CoPt3 (Pm-3m, No. 221) by r²SCAN -> V/N 14.5 Å³/atom [expt.: volume = 14.06 Å³/atom (diffraction)]